Computed values

With EAM (force field), we obtain for alpha-Fe (biaxially strained by +3% in the (001) plane) an atomic volume of 12.0 Å^3/atom. Experimentally, unstrained Fe (Im-3m) has a volume of 11.77 Å³/atom (300 K, diffraction).

Calculations on IrAg in Cmmm, #65 with DFT (PBE) yield a DOS within ~0.2 eV of E_F of 1.012 states/eV per atom and an average v_F of 4.056 10⁵ m/s.

With DFT (r2SCAN), we obtain for NbAs in I41md, #109 a single-crystal elastic constant C44 of 75.95 GPa, a Hill-averaged Poisson ratio of 0.282, an isotropic aggregate V_P of 6.046 km/s, a transverse elastic wave velocity in the polycrystal of 3.329 km/s and a Θ_D (elastic) of 423.5 K. Experimentally, NbAs (I41md) has a Debye temperature of 450 K (Weyl semimetal phase, single crystal, calorimetric, thermal relaxation calorimetry).

Calculations on Cs2Co3ZrF12 in R-3m, #166 with DFT (r2SCAN) yield a magnetic moment per atom of 0.17 μB/atom.

With PBE+D3(BJ), we obtain for ZrCl4 in P2/c, #13 (+3.6% shear, axes [001] and [010]) a strain-induced change in total energy of 1.129 meV per atom and a shear stress of 0.381 GPa.

Calculations on GeC7 in P-43m, #215 (biaxially strained by -0.5% in the (001) plane) with DFT (PBE) yield a density of 4.526 g/cm³, an average nearest-neighbor distance of 1.651 Å, a smallest first-neighbour distance of germanium of 1.821 Å, a maximum distance from Ge to its first-shell neighbors of 1.821 Å and a strain along the (001) plane normal of 0.214 %.

Calculations on BiMn2SbO6 in R3 (+0.75% biaxial strain in the (0001) plane) with PBE+U yield a largest local magnetic moment (spin contribution) of 3.988 μB.

With PET-MAD-S 1.6 (machine-learned potential), we obtain for orthorhombic TiNiSi (biaxially strained by +3% in the (100) plane) an atomic volume of 13.5 Å^3/atom. Experiment gives unstrained TiNiSi (Pnma) a volume of 13.19 Å³/atom (diffraction).

Calculations on GaAs in R-3m, #166 with GW (G0W0 from PBE) yield a calculated band gap E_g of 0.69 eV. Experiment gives GaAs (zincblende, F-43m) a band gap of 1.4 eV.

Calculations on SnCd3Zn4O8 in Cm, #8 with RPBE yield an effective mass of electrons of 0.76 mₑ.

With PET-OMAD-S (machine-learned potential), we obtain for IrPtCuAl3 in Pmmm, #47 an atomic volume of 16.0 Å^3/atom.

Calculations on cubic perovskite LaAlO3 (+1.6% uniaxial deformation along [111], cell otherwise fixed) with DFT (PBE) yield a strain-induced change in total energy of 3.286 meV per atom and a uniaxial stress (+ tensile, − compressive) of 5.921 GPa.

Calculations on GaAl6PAs6 in Cm, #8 with PET-MAD-S 1.6 (machine-learned potential) yield an atomic volume of 22.6 Å^3/atom.

Calculations on PdPt2Ni in Pmmm, #47 with SevenNet-l3i5 (machine-learned potential) yield a bulk modulus B_0 of 222 GPa.

With DFT (PBEsol), we obtain for Ba2HfO4 in I4/mmm, #139 (-3% [001] uniaxial strain) an atomic volume of 16.2 Å^3/atom.

With TPSS, we obtain for BaTi2SnO6 in Fm-3m, #225 (lattice parameters set to PbTi2SnO6 values) a calculated band gap E_g of 1.41 eV.

With DFT (PBE), we obtain for a two-dimensional (2D) nanosheet of MoReSe4 an average nearest-neighbor distance of 2.526 Å, a distance between the outermost atomic planes of 3.575 Å, an a of 3.251 Å, a b of 5.789 Å and an average Se-site bond length (3 nearest neighbors) of 2.549 Å.

Calculations on Mg3Cu3As4 in P-43m, #215 with DFT (PBEsol) yield an a of 5.800 Å, a density of 4.795 g/cm³ and an average nearest-neighbor distance of 2.487 Å.

With DFT (PBE), we obtain for GaSc4Al2N7 in I4mm, #107 an effective mass of electrons of 0.24 mₑ.

With PBE+D3(BJ), we obtain for GaSbTe3 in R3m, #160 an atomic volume of 28.6 Å^3/atom.

With LAK, we obtain for cubic perovskite LaFeO3 (under 2 GPa pressure) a DOS within ~0.2 eV of E_F of 0.217 states/eV per atom, a degree of spin polarisation around E_F of -15.02 % and a largest local magnetic moment (spin contribution) of 4.090 μB. In the lab, LaFeO3 (orthorhombic perovskite, Pnma) at ambient pressure shows an ordered moment of 4.6 μB (for Fe).

With DFT (PBE), we obtain for AlCu in R-3m, #166 a heat of formation of -0.12 eV/atom. In experiments on AlCu (η2, C2/m), the formation enthalpy is -39.9 kJ/mol.

With revPBE, we obtain for NaBaSnBiO6 in F-43m, #216 (remark: doubtful: it includes the strain energy of another functional's geometry) a heat of formation of -1.41 eV/atom.

Calculations on Li2IrO3 in C2/m, #12 (+1% [001] uniaxial strain) with vdW-DF-cx yield an atomic volume of 13.0 Å^3/atom.

Calculations on BaSnZr2O6 in Pmm2, #25 (biaxially strained by -1% in the (001) plane) with DFT (r2SCAN) yield an a of 4.130 Å, a b of 8.273 Å, a c-axis lattice parameter of 4.286 Å, a density of 6.061 g/cm³, an average nearest-neighbor distance of 2.142 Å and a smallest first-neighbour distance of oxygen of 1.976 Å.

With rigid-ion Morse (force field), we obtain for MgZnO2 in R-3m (R-3m order with 38% unlike pairs) an atomic volume of 9.3 Å^3/atom.

With revPBE, we obtain for NiPd2Zn in P4/mmm, #123 a lowest zone-centre optic mode frequency (negative when imaginary) of 19.70 cm-1.

Calculations on Pd in Fm-3m, #225 with EAM (force field) yield an atomic volume of 14.7 Å^3/atom. Measurements on it find a volume of 14.75 Å³/atom (diffraction).

Calculations on α-Mn2O3 in Ia-3, #206 (+1.5% [001] uniaxial strain) with MACE-MPA-0 (machine-learned potential) yield an atomic volume of 11.2 Å^3/atom. When unstrained Mn2O3 (Ia-3) is measured, the volume is 10.48 Å³/atom (diffraction).

Calculations on rock-salt InAs (-0.8% [110] uniaxial strain) with PET-MAD-S 1.6 (machine-learned potential) yield an atomic volume of 22.9 Å^3/atom. Experimentally, unstrained InAs (F-43m) has a volume of 27.79 Å³/atom (diffraction).

With DFT (r2SCAN), we obtain for ScInGa2O6 in Cm (+2% biaxial strain in the (001) plane) a calculated direct band gap of 2.213 eV.

With PET-OMat-S (machine-learned potential), we obtain for WNb in Pm-3m, #221 (under 4 GPa pressure) an isotropic aggregate V_P of 4.883 km/s, a transverse elastic wave velocity in the polycrystal of 2.112 km/s and a Θ_D (elastic) of 277.1 K.